Calculations on a (001) slab of clausthalite (lead selenide) (9.3 Å thin film) with DFT (r2SCAN) yield an ionization potential of 4.61 eV. Calculations on PtPd3Ge4 [Cmc21] with DFT (PBEsol) yield a mean atomic volume of 15.9 Å^3/atom. With DFT (LDA), we obtain for a nanosheet of WMoTe4 [Pmn21, orthorhombic] (2 ML) an electron work function of 4.66 eV. In experiments on Ta2O5 (Amm2), the band gap is 4.0 eV (powder, diffuse reflectance). With DFT (PBE), we obtain for tantalum pentoxide [Cmmm, orthorhombic] a calculated minimum direct band gap of 2.826 eV. With DFT (PBE), we obtain for Ga2Al2N3P [Pmm2, orthorhombic] an electronic DOS in a window of about ±0.4 eV centered on the Fermi energy of 0.041 states/eV per atom. Calculations on Cd6Hg2SeSTe6 [R3m, rhombohedral] with PET-MAD-S 1.6 (machine-learned potential) yield an incompressibility of 40 GPa. With DFT (r2SCAN), we obtain for a F_O center in rutile germanium dioxide (1 of 16 replaced) a cell length a of 4.459 angstrom, a c of 2.917 angstrom, a mean distance between the dopant and its 3 nearest neighbours of 2.072 angstrom and a ΔV/V (per-atom volumes) of 3.870 %. In the lab, Ge (Fd-3m) shows a surface energy of 1.06 J/m² ({111} implied). With WC, we obtain for the (0001) surface of Ge [P63/mmc] (7.4 Å film) (remark: doubtful: it includes the strain energy of another functional's geometry) an E_surf of 0.53 J/m^2. With DFT (LDA), we obtain for a nanosheet of 3R-tungsten disulfide (layer count 1) an energy of cleavage of 0.19 J/m^2. With PW91, we obtain for Nb2WTaMo [Amm2, orthorhombic] (remark: doubtful: it includes the strain energy of another functional's geometry) a ΔE_f of -0.09 eV atom⁻¹. With DFT (PBEsol), we obtain for Pd3Cu [I4/mmm, tetragonal] a cell length a of 3.789 angstrom and a c of 7.709 angstrom. Calculations on a Ge_P center (next to 3 Ga and 1 In) in InGa2P2As [P3m1, trigonal] (1 of 8 replaced) with PET-OMat-S (machine-learned potential) yield a substitutional energy of 1.03 eV. With PBE+D3(BJ), we obtain for a sheet of NbS2Cl2 [C2/m] (1 layer) an energy of cleavage of 0.28 J/m^2. With vdW-DF2, we obtain for a (11-20) slab of La3ScGe3 [P-6m2, hexagonal] (4.7 Å thin film) (remark: doubtful: it includes the strain energy of another functional's geometry) an E_surf of 0.93 J/m^2. Calculations on a neutral Cu interstitial in AgTaS3 [Cmcm] (30-atom cell, from the pure elements) with DFT (PBEsol) (remark: doubtful: it includes the strain energy of another functional's geometry) yield a formation energy E_f of 0.66 eV. With DFT (PBEsol), we obtain for a neutral O interstitial in GaAl5N6 [P3m1] (48-atom cell) a max. displacement of host atoms of 0.551 angstrom.